Calculated properties

Cu4In3Sn3Sb2 [R3m] by DFT-LDA → DOS near EF (about ±0.4 eV) 0.403 states/eV per atom
C8H18N2O4 [C2/m], at 2 GPa by rVV10 → volume per atom 7 Å^3/atom; vs experiment: C8H18N2O4 (C2/m) at ambient pressure: volume = 8.38 Å³/atom (298 K, diffraction)
Ca2NbO4 [I4/mmm] by PBEsol+DMFT → maximum long-time d-shell magnetic moment in the paramagnetic phase 0.340 μB, largest instantaneous d-shell magnetic moment 1.490 μB, quasiparticle mass renormalisation 1.350
Hf2Ti4AgSb [Pm] by DFT (r2SCAN) → DOS near EF (about ±0.2 eV) 0.810 states/eV per atom
HfV2C2 [C2] by PET-OMAD-S (machine-learned potential) → volume per atom 12 Å^3/atom
NdBi2O4Cl [P4/mmm] by MACE-MPA-0 (machine-learned potential) → volume per atom 18 Å^3/atom; vs experiment: volume = 17.16 Å³/atom (diffraction)
SnTaSe4 [C2/m] by MS-PBEl (remark: doubtful: it includes the strain energy of another functional's geometry) → E_form -0.5 eV per atom
CsMnBr3 (cesium manganese tribromide) [P6_3/mmc], under biaxial strain of +2% in the (0001) plane, other dimensions fixed by PBEsol+U (remark: not the ground state) → net magnetization 1.0 μ_B/atom
K2SI3Br3 [Fmm2] by DFT (PBEsol) (remark: without LO-TO splitting) → highest optical phonon frequency at Γ 292 cm^-1
Zr2W2N3 [C2/m], uniaxial [100] strain of +0.8% by BLYP → calculated electronic band gap 0.0 eV
Co4PtAl5 [P4/mmm], (001) in-plane biaxial strain of +0.8% by DFT (r2SCAN) → volume per atom 12 Å^3/atom
YRu2Zn3 [P6/mmm] by OFR2 → DOS near EF (about ±0.2 eV) 0.748 states/eV per atom
CrZnO2 [R-3m] by PBEsol+DMFT → maximum long-time d-shell magnetic moment in the paramagnetic phase 2.889 μB, largest instantaneous d-shell magnetic moment 3.043 μB
brownmillerite-type Sr2In2O5 by DFT (PBEsol) → E_form -2.2 eV per atom
Mn4Pd5 [I4/mmm] by PET-OMat-S (machine-learned potential) (remark: not the ground state) → E_form -0.2 eV per atom
MgLi2SiTe4 [I-42m] by hybrid DFT (HSE06) (remark: doubtful) → hole effective mass (harmonic mean over directions) 0.490 m₀